r2SCAN meta-GGA gives ZnSc6S4 [Cmcm] an elastic stiffness constant C11 of 161 GPa, an elastic stiffness constant C12 of 73.9 GPa, an elastic stiffness constant C13 of 47.6 GPa, an elastic stiffness constant C22 of 143 GPa, an elastic stiffness constant C23 of 62.3 GPa and an elastic stiffness constant C33 of 171 GPa.
r2SCAN meta-GGA gives Sr2CaTeO6 [R-3] a cell volume per atom of 13.9 Å3/atom. When Sr2CaTeO6 (P21/c) is measured, the volume is 13.91 Å³/atom (diffraction).
r2SCAN+rVV10 gives BiHfSe [#12] a ħω_p (intraband, unscreened) of 3.76 eV, a smallest principal value of unscreened ħω_p of 1.89 eV, a lowest plasmon excitation energy of 18.18 eV, a Q_LSP (−ε′/ε″) at 633 nm of 0.07, a solar absorptivity of the opaque material of 47 % and a daylight transmission at 10 nm thickness of 34 %.
r2SCAN+rVV10 gives SeBr2 [Fd-3m] an electric field gradient Vzz at Se of 0.00 ×10²¹ V/m², an electric field gradient Vzz at Br of 87.0 ×10²¹ V/m², a quadrupole asymmetry parameter for bromine of 0.00, a size of the Br NMR quadrupolar coupling CQ of 650 MHz and a highest-frequency Br NQR line of 325 MHz.
r2SCAN+rVV10 gives C4H4N6O4 [#14] a hole effective mass perpendicular to the bc plane of 2.9 mₑ, a b-axis hole mass mh,b of 3.2 mₑ and a c-axis hole mass mh,c of 3.6 mₑ.
r2SCAN+rVV10 gives Na2PuTe6Zr2 [#12] a density of states at the Fermi level of 0.43 per eV per atom.
r2SCAN meta-GGA predicts that CaMgAu2Sb2 [Pm] has a formation enthalpy of -0.69 eV per atom.
r2SCAN meta-GGA gives CaMo6Se8 [#148] a ħω_p (intraband, unscreened) of 1.06 eV, a lowest plasmon excitation energy of 20.40 eV, a solar absorptivity of the opaque material of 63 %, a daylight transmission at 10 nm thickness of 32 %, a spectral width of the hyperbolic regime of 0.00 eV and an avg. Im ε_inter for λ from 800 to 2500 nm of 5.7.
r2SCAN meta-GGA predicts that Ge3Sc2Y3 [#193] has a distance between the nearest yttrium and germanium atoms of 2.89 Å and a distance between the nearest scandium and germanium atoms of 2.98 Å.
r2SCAN+rVV10 predicts that BaSSrTe [#160] has a valence-band separation Ev1 − Ev2 of 0.00 eV.
r2SCAN meta-GGA gives In4PtRhSc2 [#38] an indium 5s occupation number per atom of 1.1, an occupied In 5s band center relative to the Fermi level of -6.21 eV, an indium 5p occupation number per atom of 2.3 and an occupied In 5p band center relative to the Fermi level of -3.18 eV.
r2SCAN meta-GGA gives Ca2Cu3GaGe4 [#115] a R at λ = 450 nm of 50 %, a R at λ = 550 nm of 46 %, a R at λ = 633 nm of 48 % and a R at λ = 650 nm of 49 %.
r2SCAN+rVV10 gives CaSe6Sn5 [#12] a cell volume per atom of 26.9 Å3/atom.
r2SCAN meta-GGA predicts that Ce2MgNi2 [#127] has an interband imaginary permittivity ε″ at 3 eV of 16 and an interband imaginary permittivity ε″ at 5 eV of 5.9.
r2SCAN meta-GGA predicts that AsMn4P3 [#25] has a cell volume per atom of 15.0 Å3/atom.
r2SCAN meta-GGA gives GaOPSe3 [#1] an elastic stiffness constant C45 of 2.7 GPa, an elastic stiffness constant C46 of 2.6 GPa and an elastic stiffness constant C56 of -2.3 GPa.
r2SCAN meta-GGA predicts that Na2SiZn [#63] has a size of the Zn NMR quadrupolar coupling CQ of 42.2 MHz, a highest-frequency Zn NQR line of 12.7 MHz, an electric field gradient Vzz at Si of 0.59 ×10²¹ V/m² and a quadrupole asymmetry parameter for silicon of 0.29.
r2SCAN meta-GGA gives MgPdPt6 [#123] a palladium 4d occupation number per atom of 9.3, an occupied Pd 4d band center relative to the Fermi level of -2.70 eV, a platinum 5d occupation number per atom of 9.0 and an occupied Pt 5d band center relative to the Fermi level of -3.33 eV.
r2SCAN meta-GGA gives NbNi9Y2 [#123] a ħω_p (intraband, unscreened) of 3.15 eV, a lowest plasmon excitation energy of 14.59 eV, a solar absorptivity of the opaque material of 41 %, a daylight transmission at 10 nm thickness of 12 %, a spectral width of the hyperbolic regime of 0.00 eV and an avg. Im ε_inter for λ from 800 to 2500 nm of 23.
r2SCAN meta-GGA predicts that InPO4 [Pnma] has an oxygen 2p occupation number per atom of 5.0 and an occupied O 2p band center relative to the valence band maximum of -2.62 eV.
HSE06 hybrid DFT gives C4H8N16O2 [#2] a calculated Eg of 2.47 eV.
r2SCAN+rVV10 gives C14H9NOS [#4] a valence-band separation Ev1 − Ev2 of 0.00 eV.
r2SCAN meta-GGA predicts that Ca4InO5 [#87] has an interband imaginary permittivity ε″ at 3 eV of 0.38 and an interband imaginary permittivity ε″ at 5 eV of 1.2.
r2SCAN meta-GGA predicts that AlNdNi [#189] has a density of states at the Fermi level of 0.71 per eV per atom.
r2SCAN meta-GGA gives Ag5CuF8 [I-4] a net magnetic moment μ of 0.14 μ_B/atom.
r2SCAN meta-GGA gives CoHf3Mn2 [#47] a compression modulus of 131 GPa.
r2SCAN meta-GGA predicts that AgAu2Ga2MgY3 [#38] has an interband imaginary permittivity ε″ at 3 eV of 12 and an interband imaginary permittivity ε″ at 5 eV of 5.5.
r2SCAN meta-GGA gives Fe8Ga [#139] a net magnetic moment μ of 2.32 μ_B/atom.
r2SCAN + SOC predicts that BrClK4O [#63] has a r2SCAN band gap with spin-orbit coupling of 1.38 eV.
r2SCAN meta-GGA gives Au5In3 [#63] an interband imaginary permittivity ε″ at 0.5 eV of 148, an interband imaginary permittivity ε″ at 0.75 eV of 88, an interband imaginary permittivity ε″ at 1 eV of 67, an interband imaginary permittivity ε″ at 1.25 eV of 51, an interband imaginary permittivity ε″ at 1.5 eV of 36 and an interband imaginary permittivity ε″ at 2 eV of 18.
r2SCAN meta-GGA gives CdMgS2 [#115] a cadmium 4d occupation number per atom of 10, an occupied Cd 4d band center relative to the valence band maximum of -7.29 eV, a sulfur 3p occupation number per atom of 5.4 and an occupied S 3p band center relative to the valence band maximum of -1.75 eV.
HSE06 hybrid DFT predicts that Ba2BiAlTe5 [Cmc21] has a calculated smallest direct gap of 1.89 eV, a calculated band gap with SOC of 1.34 eV and a calculated minimum direct band gap with spin-orbit coupling of 1.42 eV.